First-principles data

DFT (PBEsol) predicts that CrCoPt2 intermetallic (space group P4/mmm) (remark: doubtful) has a volume per atom of 13.2 Å^3/atom. Experiment gives it a volume of 13.66 Å³/atom (diffraction). DFT (r2SCAN) gives SrPdP (strontium palladium phosphide) (space group Amm2) a volume per atom of 22.0 Å^3/atom. DFT (PBEsol) predicts that ordered ZnSn0.5Si0.25Ge0.25N2 (space group Pm) has a volume per atom of 12.0 Å^3/atom. DFT (PBEsol) gives Sr3ZnTa2O9 (strontium zinc tantalum oxide) (space group P-3m1) a volume per atom of 12.8 Å^3/atom. PET-OMat-S (machine-learned potential) gives Zr6AlAs2 (zirconium aluminum arsenide) (space group P-62m) a volume per atom of 20.4 Å^3/atom. DFT (r2SCAN) predicts that TiNiAl5 intermetallic (space group P4/mmm) has a volume per atom of 15.2 Å^3/atom. DFT (r2SCAN) predicts that Y3As2PO12 (space group C222) has a volume per atom of 22.1 Å^3/atom. SevenNet-l3i5 (machine-learned potential) gives ordered K0.6Na0.4I (space group Immm) a volume per atom of 41.8 Å^3/atom. DFT (PBEsol) gives ordered Ba0.5Sr0.5Cd (space group R3m) a volume per atom of 40.1 Å^3/atom. DFT (PBEsol) gives Ti3SiGe5 (space group C2) a volume per atom of 15.2 Å^3/atom. DFT (PBEsol) gives PdSe (palladium selenide) (space group P63/mmc) a volume per atom of 17.8 Å^3/atom. Measurements on PdSe (P42/mbc) find a volume of 19.50 Å³/atom (153 K, diffraction). DFT (r2SCAN) gives Ag2HgSiOSe3 (space group Cm) a volume per atom of 23.5 Å^3/atom. DFT (PBEsol) gives Ta4NbPt (space group Amm2) a volume per atom of 17.1 Å^3/atom. hybrid DFT (HSE06) gives ordered BaAs2.5P0.5 (space group Cm) a volume per atom of 27.5 Å^3/atom. DFT (r2SCAN) gives NpSb (neptunium antimonide) (space group Fm-3m) a volume per atom of 31.2 Å^3/atom. Experimentally, it has a volume of 30.58 Å³/atom (diffraction). DFT (PBEsol) gives Hf3RhCu2 (space group P4/mmm) a volume per atom of 16.5 Å^3/atom. DFT (r2SCAN) gives ZrAg2Si2 (zirconium silver silicide) (space group Fmmm) a volume per atom of 17.0 Å^3/atom. PET-OMat-S (machine-learned potential) predicts that Sr2PdAl intermetallic (space group R3m) has a volume per atom of 34.8 Å^3/atom. DFT (PBEsol) gives LaSc2Al3 (space group P4/mmm) a volume per atom of 21.2 Å^3/atom. DFT (r2SCAN) predicts that MnFeAu8Zn6 intermetallic (space group I4/mmm) has a volume per atom of 15.7 Å^3/atom. DFT (r2SCAN) gives Ta5WAu2 intermetallic (space group P-4m2) a volume per atom of 17.4 Å^3/atom. DFT (PBEsol) predicts that Sr2Si2S5O (space group I4/mmm) has a volume per atom of 18.0 Å^3/atom. DFT (r2SCAN) gives PbTe2 (lead telluride) (space group Pnnm) a volume per atom of 39.6 Å^3/atom. PET-MAD-S 1.6+D3(BJ) (machine-learned potential) predicts that BiSF (space group P3m1) has a volume per atom of 20.4 Å^3/atom. PET-MAD-S 1.6+D3(BJ) (machine-learned potential) gives GaAl4N5 (space group I-4) a volume per atom of 10.5 Å^3/atom. DFT (PBEsol) predicts that TaCrFe2Ir12 intermetallic (space group Pmm2) (remark: not the ground state) has a volume per atom of 13.8 Å^3/atom. optPBE-vdW gives ordered SrCaSi0.25Ge0.75 (space group I4mm) a volume per atom of 31.6 Å^3/atom. DFT (PBEsol) gives Ba3AlInO6 (barium aluminum indium oxide) (space group Cmcm) a volume per atom of 15.7 Å^3/atom. MACE-MPA-0 (machine-learned potential) gives Mg4Pt2Ag5Pd intermetallic (space group Cm) a volume per atom of 17.2 Å^3/atom. DFT (LDA) gives PbGeSe2 (space group Cm) a volume per atom of 25.3 Å^3/atom. DFT (PBEsol) gives VCo2Ga3 (space group P4/mmm) a volume per atom of 12.2 Å^3/atom. DFT (PBEsol) predicts that ordered Al0.75Ga0.25B2 (space group Fmmm) has a volume per atom of 8.7 Å^3/atom.